Simulation summary

(110)-oriented tetragonal Zr₂Ag₃ surface in I4/mmm, 9.5 Å thick layer
functional: EAM (force field)
specific surface energy: 1.20 J/m2

Zn3CdSTe3 in R3m
functional: HSE06
ΔE_mix vs. P4̄3m Cd₄STe₃ and P4̄3m Zn₄STe₃: 10.26 meV atom⁻¹

orthorhombic La₂Rh₄ZnGe₃ in C222, Si at the Ge position (4-fold site), 1/9 substitution
functional: r²SCAN
substitution energy E_sub: -0.28 eV

GaAl3B2P6 in C2, neutral Al vacancy (site 1 of 3), 36-atom cell, from the pure elements
functional: HSE06
remark: doubtful: it includes the strain energy of another functional's geometry
defect formation energy: 4.13 eV

(010)-oriented monoclinic LaNiO₃ surface in C2/c, 5.4 Å thick layer
functional: PBEsol
average nearest-neighbor distance ⟨dNN⟩: 1.959 Å
film thickness t from the outermost nuclear positions: 4.713 Å
minimum nearest-neighbour distance: 1.836 Å

(010)-oriented monoclinic Y₂CrMoCSi₂ surface in Cm, 9.3 Å thick layer
functional: vdW-DF2
calculated bandgap energy: 0.00 eV

(100)-oriented tetragonal TiPd₇ surface in I4/mmm, 9.7 Å thick layer
functional: PBEsol
N(E) within ~0.2 eV of EF: 0.816 states/eV per atom

monoclinic Ba₂LaZrO₆ in C2/m
functional: r²SCAN+SOC
N(E) within ~0.4 eV of EF: 0.874 states/eV per atom

BaAlSnH, thin (112̄0)-oriented layer, film thickness ~11 Å, plane indexed on the ordered lattice, I replacing the outermost H atoms
functional: WC
calculated bandgap energy: 0.41 eV

tetragonal Mg₅Sc₃ in I4/mmm
functional: MACE-MPA-0 (machine-learned potential)
volume per atom: 22.9 Å3/atom

Pb2SeTe in I41/amd, (100) surface, 12.6 Å film
functional: LDA
calculated bandgap energy: 0.97 eV
measured: bulk PbSe0.5Te0.5 (alloy, Fm-3m): band gap = 0.3 eV (300 K, optical gap)

(112̄0)-oriented rhombohedral InTeS₂ surface in R3̄m, 3.8 Å thick layer
functional: r²SCAN
specific surface energy: 0.22 J/m2